First-principles data

Ge₂Si (Cmcm, No. 63); PBE; lattice parameter a: 3.994 Å; cell length b: 20.71 Å; unit-cell parameter c: 6.574 Å; D_calc: 4.235 g/cc; average nearest-neighbor distance: 2.414 Å; shortest interatomic distance involving Si: 2.384 Å
rutile SnO₂; PET-MAD-S 1.6 (machine-learned potential) (remark: without LO-TO splitting); ω_max(Γ): 758 cm⁻¹; vs experiment: highest zone-centre phonon 781 cm⁻¹ (Raman)
YAl4BN6 (P3m1), at 12 GPa; HSE06@PBE; calculated smallest direct gap: 4.105 eV
ZrCl₄ (P2/c, No. 13), [100] axis strained uniaxially by -2%; HSE06@PBE; calculated smallest direct gap: 5.230 eV
Rb2ZnSeSO6 (R-3m); r2SCAN (remark: doubtful); hole effective mass m_h* harmonically averaged over directions: 9.224 m_e
Zn₂InAl₃O₈ (R3̄m, No. 166); SevenNet-0 (machine-learned potential); heat of formation: -2.33 eV atom⁻¹
SnPt₂S₆ (P3̄m1, No. 164); PBE+D3(BJ); heat of formation: -0.48 eV atom⁻¹
NbMoN₂ (Imm2, No. 44), (001)-plane biaxial strain: +3%; PBE; cell volume per atom: 11.1 Å^3/atom
PtCoNi₆ (P4/mmm, No. 123); PBEsol; density of states within about 0.2 eV of the Fermi energy: 1.460 states/eV per atom; spin polarization P close to the Fermi level: -71.31 %; maximum local spin moment: 1.768 μ_B
In₂GaSb₃ (I4̄m2, No. 119); PBE (remark: doubtful); modulus of rigidity (Hill average): 20.44 GPa; Young's modulus (Voigt–Reuss–Hill average): 52.19 GPa; single-crystal elastic constant C11: 68.09 GPa; single-crystal elastic constant C12: 19.33 GPa; single-crystal elastic constant C13: 29.01 GPa; single-crystal elastic constant C33: 59.74 GPa
CaV2O6 (C2/m); PBEsol; cell volume per atom: 14.6 Å^3/atom
ScCdInO₄ (R3m, No. 160), pressure: 7.5 GPa; LDA; cell volume per atom: 12.7 Å^3/atom
LaGaTe2H2 (Pmm2); PET-MAD-S 1.6 (machine-learned potential); cell volume per atom: 22.3 Å^3/atom
AlYO3 (P3m1); MACE-MPA-0 (machine-learned potential) (remark: doubtful: it relaxed to a cell whose proportions differ from the given one's by over 8%); cell volume per atom: 13.1 Å^3/atom; vs experiment: AlYO3 (P63/mmc): volume 12.34 Å³/atom (diffraction)
Ga₃AlP₄ (Cm, No. 8); r2SCAN; calculated smallest direct gap: 2.189 eV
Hf3Zr3AlGe (R-3), on the lattice of Hf3Zr3AlSn; LDA; density of states within about 0.4 eV of the Fermi energy: 1.170 states/eV per atom
HfVO₄ (P4̄m2, No. 115); PBE (remark: doubtful); average nearest-neighbor distance: 1.996 Å
FeInO3 (R32); PBEsol; B_0: 180 GPa
MgSiN2 (P3m1); LDA; electron effective mass m*: 0.31 m_e
MoO₃, 2D sheet, +0.8% in-plane biaxial strain; TPSS; ionisation energy: 8.62 eV
LaH₂F (P6/mmm, No. 191), [112̄0] axis strained uniaxially by +1%; HSE06@PBE; calculated smallest direct gap: 3.228 eV
WP (P6₃mc, No. 186); PBEsol; density of states within about 0.2 eV of the Fermi energy: 0.649 states/eV per atom
InGaAlN₃ (Cmc2₁, No. 36), (010)-plane biaxial strain: +0.5%; PBEsol; maximum first-shell bond length around indium: 2.166 Å; out-of-plane strain normal to (010): -0.362 %
Ge₃SO₆ (Cmcm, No. 63), pressure: 2 GPa; rev-vdW-DF2; maximum first-shell bond length around germanium: 2.241 Å; volumetric change: -4.575 %
RbAu₄In₂ (I4/mcm, No. 140); r2SCAN; cell volume per atom: 23.8 Å^3/atom; vs experiment: volume 23.06 Å³/atom (293 K, diffraction)
TaWCN (P3m1); LDA (VWN) (remark: doubtful); ⟨v_F⟩: 4.235 10⁵ m/s
Mg₄SSeTe₂ (I4/mmm, No. 139); LDA; electron effective mass m*: 0.24 m_e
KVF₆ (P4₂/mcm, No. 132); r2SCAN; maximum local spin moment: 0.000 μ_B
B2 TiOs; TPSS; density of states within about 0.2 eV of the Fermi energy: 0.183 states/eV per atom; ⟨v_F⟩: 7.340 10⁵ m/s
TaNbO₅ (P2/m, No. 10); SevenNet-l3i5 (machine-learned potential); cell volume per atom: 14.3 Å^3/atom
Ga₃PAsSb (P3m1, No. 156), cell parameters taken from In₃PAsSb; r2SCAN; lowest optical-branch frequency at the BZ center (negative for an imaginary mode): 54.68 cm⁻¹
Al₈C₃Si₃ (Cm, No. 8); PBEsol; heat of formation: 0.11 eV atom⁻¹